| formula | space group | case | method | remark | result | measured |
|---|---|---|---|---|---|---|
| Sb3InSe2Te4 | - | sheet, -0.75% uniaxial strain in its plane, at right angles to a shortest lattice vector | HSE06@PBE | - | calculated band gap 0.89 eV | - |
| Rb₂PtC₂ | P3̄m1, no. 164 | - | HSE06@PBE | - | calculated Eg^dir 1.860 eV | - |
| MoZrTiS6 | - | sheet | PBE+rVV10L | - | net magnetization 0.16 μB/atom | - |
| Rb₆GaAlO₆ | Cm, no. 8 | -3.6% biaxial strain in the (001) plane, other dimensions held | GGA-PBE | - | ⟨dNN⟩ 2.213 Å; shortest O–neighbor distance in the first coordination shell 1.770 Å; longest O–X distance (X = first-shell neighbor) 1.954 Å | - |
| Rb2SnO2 | P212121 | -1.5% biaxial strain in the (001) plane | r²SCAN | - | wavenumber of the lowest-lying optical phonon at the Brillouin zone centre (negative if imaginary) 33.59 1/cm | - |
| Ge2Si2C | R3m | -2% biaxial strain in the (0001) plane | optB86b-vdW | - | density of states within about 0.2 eV of the Fermi energy 0.200 states/eV per atom | - |
| Na₄SnO₃ | Cc, no. 9 | - | PBEsol0 | - | calculated Eg^dir 3.483 eV | - |
| CaMgOS | R3m, no. 160 | - | PET-OMat-S (machine-learned potential) | - | volume 16.0 Å3/atom | - |
| TiV₂NbO₈ | C2/m, no. 12 | - | MACE-MPA-0 (machine-learned potential) | without LO-TO splitting | highest phonon wavenumber at q = 0 (without LO–TO splitting) 671 1/cm | - |
| Al₂SeS | - | isolated sheet | GGA-PBEsol | - | in-plane ⟨Y2D⟩ 75.73 N/m | - |
| NiAg₃In₈ | C2, no. 5 | - | PET-OMat-S (machine-learned potential) | - | wavenumber of the lowest-lying optical phonon at the Brillouin zone centre (negative if imaginary) 26.17 1/cm | - |
| AgSe₃ | Im3̄m, no. 229 | - | PET-OMat-S (machine-learned potential) | - | volume 21.5 Å3/atom | - |
| SrCu₂O₃ | Cmmm, no. 65 | at 1.5 GPa | GGA-PBEsol | without LO-TO splitting | highest phonon wavenumber at q = 0 (without LO–TO splitting) 614 1/cm | - |
| Ta₃VN₄O₄ | Cm, no. 8 | - | RPBE | - | volume 13.4 Å3/atom | - |
| fcc lanthanum | - | - | GGA-PBEsol | - | density of states within about 0.2 eV of the Fermi energy 1.946 states/eV per atom; mean Fermi velocity ⟨vF⟩ 3.930 10⁵ m/s; direction-averaged ωp 5.318 eV; direction-averaged ρλ 7.883 10⁻¹⁶ Ω m² | - |
| Fe₂NiNO | I4mm, no. 107 | -2.4% biaxial strain in the (100) plane | GGA-PBE | - | density of states within about 0.2 eV of the Fermi energy 0.876 states/eV per atom; near-EF spin polarization -52.17 %; largest atomic spin magnetic moment 3.408 Bohr magnetons; E_strain 11.43 meV/atom; mean in-plane normal stress in the tension-positive convention -7.059 GPa | - |
| NbSeTe | - | sheet, on the lattice of MoSeTe | DFT-LDA | doubtful | work function 5.46 eV | - |
| TaMo | R-3m | - | PET-OMat-S (machine-learned potential) | - | ΔHf -0.11 eV atom⁻¹ | - |
| NbWTe4 | P-6m2 | -3% biaxial strain in the (0001) plane, other dimensions held | rev-vdW-DF2 | - | calculated band gap 0.00 eV | - |
| Si₅GeN₈ | Pm, no. 6 | -1.2% uniaxial strain along [010] | HSE06@PBE | - | calculated band gap 5.66 eV | - |
| Zn₅S₂Se₂Te | I4̄m2, no. 119 | - | GGA-PBE | - | volume 23.3 Å3/atom | - |
| Cu₂MnGaSe₄ | I4̄, no. 82 | +1% uniaxial strain along [001] | GGA-PBEsol | - | lattice parameter a 5.499 Å; lattice parameter c 11.30 Å; calculated density 5.517 g/cm^3; ⟨dNN⟩ 2.390 Å; shortest Ga–neighbor distance in the first coordination shell 2.429 Å; longest Ga–X distance (X = first-shell neighbor) 2.429 Å | - |
| VFe₃N | P4/mmm, no. 123 | - | DFT-LDA | doubtful | volume 9.9 Å3/atom | - |
| RuFe6 | C2/m | +3% uniaxial strain along [010] | DFT-LDA | - | net magnetization 2.02 μB/atom | - |
| AuPb₂Sn₂ | Ccc2, no. 37 | +2% biaxial strain in the (001) plane | r²SCAN | - | longest Au–X distance (X = first-shell neighbor) 3.036 Å; strain perpendicular to the (001) plane -2.851 % | - |
| PbAs2S4 | Pnma | - | PET-OMat-S (machine-learned potential) | - | volume 23.8 Å3/atom | volume = 23.16 Å³/atom (diffraction) |
| Sc₂AlGaO₆ | R3, no. 146 | +3.6% biaxial strain in the (0001) plane, other dimensions held | HSE | - | calculated Eg^dir 5.179 eV | - |
| Ga₂PAs | P3m1, no. 156 | on the lattice of In2PAs | PET-OMAD-S+D3(BJ) (machine-learned potential) | - | B0 23 GPa | - |
| Ta₃NbC₄ | Cmmm, no. 65 | - | DFT-LDA | doubtful: it includes the strain energy of another functional's geometry | total energy with respect to the I4/mmm-ordered phase -0.585 meV/atom | - |
| wurtzite GaP | P63mc | +1% uniaxial strain along [11-20], other dimensions held | GFN1-xTB (tight binding) | - | E_strain 0.857 meV/atom; uniaxial stress σ (positive in tension) 1.210 GPa | - |
| Ga2AlP2As | P3m1 | -2% uniaxial strain along [1-100] | GGA-PBEsol | - | average strain perpendicular to the loading direction 0.490 % | - |
| zinc-blende aluminum phosphide | - | - | GLLB-SC | - | hole eff. mass (directional harmonic avg.) 0.392 mₑ | - |